First-principles data

DFT (PBE) run on CuPt-ordered In2AsSb(11-20) surface (R3m), d_slab = 6.8 Å finished: surface energy = 0.40 J/m2
PET-MAD-S 1.6+D3(BJ) (machine-learned potential) run on InSbSeTe2 (Pm) finished: volume = 29.7 Å³/atom
r2SCAN+rVV10 run on HfZr2Ti2N5 (Immm) (remark: doubtful: it includes the strain energy of another functional's geometry) finished: energy of mixing from HfZr4N5 and HfTi4N5 in the Immm structure = 34.79 meV/atom
HSE06@PBE run on Mg4IBr7, atomically thin sheet finished: ionization energy = 7.44 eV
DFT-LDA run on 3R-MoS2 (R3m), atomically thin sheet, 3 monolayers (remark: doubtful) finished: ionization energy = 5.41 eV; vs lab value: MoS2 (2H monolayer, P63/mmc): ionisation energy 6.02 eV (monolayer, UPS)
DFT (PBEsol) run on AgAlO2 (P63/mmc), Sn-on-Al substitution, 1 out of 8 finished: lattice constant a = 2.921 Å, lattice constant c = 12.44 Å, mean distance from the doped site to its 6 nearest neighbours = 2.053 Å, change in volume per atom = 4.927 %
GLLB-SC run on ZnPS3 (C2/m), atomically thin sheet, 1 ML finished: hole mass (harmonic mean over directions) = 0.536 m_e
DFT (PBE) run on SnGe3Si2N8 (Pm), Al-on-Ge substitution (site 1 of 3), 1 out of 6 (remark: doubtful: the moment doesn't fit the electron count, so bands are partly filled on this k-mesh) finished: net spin moment of the cell = 0.699 μB, largest spin moment on one atom = 0.098 μB
DFT-LDA run on GaSe (P-6m2), atomically thin sheet, 1 ML finished: electron affinity = 3.90 eV; vs lab value: GaSe (phase not stated): electron affinity 3.35 eV
PBE+D3 run on Ba3Sr2CdO6 (Pmmm) (remark: doubtful: it includes the strain energy of another functional's geometry) finished: formation energy = -2.31 eV/atom
DFT (PBEsol) run on layered LiNbO2, Ti-on-Nb substitution, dopant: Ti, 12.5% (remark: doubtful) finished: calculated widest gap near the Fermi level = 1.283 eV
DFT (PBE) run on Fe3CoNi2 (C2/m) finished: volume = 11.3 Å³/atom
DFT (r2SCAN) run on TiWO5 (Pmn21), (100) surface, 5.7 Å film finished: surface energy = 0.73 J/m2
DFT (PBE) run on Cd3SSeTe (P3m1), neutral missing Te atom (site 2 of 2), supercell size: 36 atoms, reference: pure elements finished: formation energy = 1.97 eV
HSE06@PBE run on HgTe(10-10) surface (P3221), d_slab = 9.6 Å finished: calculated smallest direct gap = 1.246 eV; vs lab value: bulk HgTe (zincblende, F-43m): band gap 0.0 eV (298 K, zero-gap, direct)
DFT (PBEsol) run on HgZnSeTe(11-20) surface (P3m1), d_slab = 4.3 Å finished: mean distance to the nearest neighbour = 2.468 Å, distance between the film's outermost nuclei = 2.615 Å, shortest distance between two atoms = 2.376 Å